{"compound": "Li2La2Ti3O10", "space_group": "I4/mmm", "system": "at 16 GPa", "method": "GGA-PBEsol", "unit-cell parameter a [Å]": 3.798, "cell parameter along the c axis [Å]": 23.69, "crystal density [g/cm3]": 5.786, "nearest-neighbor distance averaged over all atoms [Å]": 1.931, "minimum first-shell coordination distance d_min of Li [Å]": 1.911, "longest Li bond length in the first coordination shell [Å]": 1.911, "experimental value": "Li2La2Ti3O10 (I4/mmm) at ambient pressure: a = 3.83, c = 26.56 Å (powder X-ray diffraction)"}
{"compound": "tetragonal TiMoAl₆", "space_group": "P4/mmm", "system": "uniaxially strained by -1% along [001]", "method": "GGA-PBE", "unit-cell parameter a [Å]": 3.820, "cell parameter along the c axis [Å]": 8.399, "crystal density [g/cm3]": 4.141, "nearest-neighbor distance averaged over all atoms [Å]": 2.701, "minimum first-shell coordination distance d_min of Al [Å]": 2.701, "longest Al bond length in the first coordination shell [Å]": 2.848}
{"compound": "monoclinic SnSi₅C₂Ge₄", "space_group": "Cm", "system": "uniaxially strained by +0.8% along [100]", "method": "GGA-PBE", "unit-cell parameter a [Å]": 16.48, "b [Å]": 3.733, "cell parameter along the c axis [Å]": 7.523, "crystal density [g/cm3]": 4.229, "nearest-neighbor distance averaged over all atoms [Å]": 2.152, "minimum first-shell coordination distance d_min of C [Å]": 1.915}
{"compound": "CsLiCu2I6", "space_group": "I-4m2", "system": "at 1.5 GPa", "method": "r²SCAN", "unit-cell parameter a [Å]": 7.759, "cell parameter along the c axis [Å]": 11.37, "crystal density [g/cm3]": 4.988, "nearest-neighbor distance averaged over all atoms [Å]": 2.826, "average I-site bond length (first coordination sphere) [Å]": 2.699}
{"compound": "tetragonal Co₂PdPtCu₄", "space_group": "P4mm", "system": "pressure: 15 GPa", "method": "GGA-PBE", "unit-cell parameter a [Å]": 2.628, "cell parameter along the c axis [Å]": 13.66, "crystal density [g/cm3]": 11.86, "nearest-neighbor distance averaged over all atoms [Å]": 2.484, "minimum first-shell coordination distance d_min of Pd [Å]": 2.556, "longest Pd bond length in the first coordination shell [Å]": 2.628}
{"compound": "tetragonal bismuth oxyselenide", "space_group": "I4/mmm", "method": "GGA-PBE", "unit-cell parameter a [Å]": 3.927, "cell parameter along the c axis [Å]": 12.41, "crystal density [g/cm3]": 9.182, "nearest-neighbor distance averaged over all atoms [Å]": 2.538, "experimental value": "a = 3.88, c = 12.16 Å (tetragonal layered)"}
{"compound": "NiAs-type ScTe", "space_group": "P63/mmc", "system": "+3% biaxial strain in the (0001) plane", "method": "GGA-PBEsol", "unit-cell parameter a [Å]": 4.164, "cell parameter along the c axis [Å]": 6.700, "crystal density [g/cm3]": 5.697, "nearest-neighbor distance averaged over all atoms [Å]": 2.930, "minimum first-shell coordination distance d_min of Te [Å]": 2.930, "longest Te bond length in the first coordination shell [Å]": 2.930, "experimental value": "unstrained ScTe (NiAs type, P63/mmc): a = 4.12, c = 6.748 Å; unstrained ScTe (hexagonal, P63/mmc): density = 5.65 g/cm³ (298 K)"}
{"compound": "triclinic Sr₅Sb₃O₁₂", "space_group": "P1̄", "system": "uniaxially strained by +1.6% along [010]", "method": "GGA-PBE", "unit-cell parameter a [Å]": 5.858, "b [Å]": 6.083, "cell parameter along the c axis [Å]": 8.368, "crystal density [g/cm3]": 5.543, "nearest-neighbor distance averaged over all atoms [Å]": 2.152, "minimum first-shell coordination distance d_min of Sr [Å]": 2.383}